1. hexagonal gadolinium sesquioxide, (0001)-oriented surface, slab thickness = 11.7 Å: DFT (PBEsol) electron affinity χ 2.85 eV; vs experiment: Gd2O3 (Ia-3): electron affinity 2.5 eV
2. ordered Sn0.5Ge0.5O2 (P2_1/c, No. 14), (010)-oriented surface, slab thickness = 9.4 Å: DFT (PBE) mean NN distance 1.910 Å, geometric slab thickness excluding atomic radii 9.105 Å, shortest interatomic distance 1.825 Å
3. MgCdZnO3 (P3m1): MACE-MPA-0+D3(BJ) (machine-learned potential) arithmetic mean of the Voigt and Reuss shear moduli 28.64 GPa, modulus of elasticity (Hill average) 79.05 GPa, elastic stiffness constant C11 147.1 GPa, elastic stiffness constant C12 87.42 GPa, elastic stiffness constant C13 85.31 GPa, elastic stiffness constant C33 183.5 GPa
4. Mg6CuSb (Amm2): DFT-LDA N(E) within ~0.4 eV of E_F 0.339 states/eV per atom
5. CuAl2-type chromium diantimonide: DFT (PBEsol) mean atomic volume 19.4 Å3/atom; vs experiment: CrSb2 (Pnnm): volume 22.59 Å³/atom (diffraction)
6. Si4CGe3 (Cm, No. 8): DFT (PBE) N(E) within ~0.2 eV of E_F 0.083 states/eV per atom
7. ordered CdSe0.5S0.5 (R3m, No. 160): DFT (PBE) lattice parameter a 4.283 Å, unit-cell parameter c 21.02 Å, density 5.009 g/cc, mean NN distance 2.596 Å, S–neighbour distance averaged over the 4 closest atoms 2.589 Å
8. GaB2As3 (P3m1, No. 156), neutral F_{i}, cell size N_atoms = 36: r2SCAN meta-GGA greatest distance moved by any host atom 0.080 Å
9. PbSnSSe (R3m), (11-20) surface, 4.3 Å film: DFT (PBE) mean NN distance 2.694 Å, geometric slab thickness excluding atomic radii 2.097 Å, shortest interatomic distance 2.625 Å
10. alpha-elemental boron (R-3m, No. 166), neutral B_{i}, cell size N_atoms = 48: rev-vdW-DF2 calculated maximum gap around the Fermi energy 0.212 eV, calculated electronic gap between occupied and empty levels 0.000 eV; vs experiment: undoped B (phase not stated): band gap 1.45 eV
11. Al3Rh (P4/mmm, No. 123), (110)-oriented surface, slab thickness = 10.1 Å: r2SCAN meta-GGA workfunction 4.56 eV
12. WC-type TaC (P-6m2): DFT (PBEsol) heat of formation -0.27 eV/atom; vs experiment: TaC (Fm-3m): formation enthalpy -143.09 kJ/mol (298 K)
13. MoSeTe (P63mc), sheet, 1 layer: DFT-LDA (remark: doubtful) electron affinity χ 4.34 eV
14. SnSi7 (P-43m), Sb substituting for Sn, 1 in 4: DFT (PBE) calculated electronic gap between occupied and empty levels 0.000 eV
15. ordered In0.5Al0.5N (P3m1, No. 156), Se_{N} (site 4 of 6), 1 of 18 replaced: PW91 calculated maximum gap around the Fermi energy 0.392 eV, calculated electronic gap between occupied and empty levels 0.000 eV; vs experiment: In0.5Al0.5N (alloy, wurtzite, P63mc): optical gap 2.56 eV (film, sputtered on sapphire, degenerate n-type 10^20-10^21 cm-3, Burstein-Moss shifted)
16. ordered AlAs0.5Sb0.5 (P-4m2, No. 115): PET-OMAD-S+D3(BJ) (machine-learned potential) mean atomic volume 25.1 Å3/atom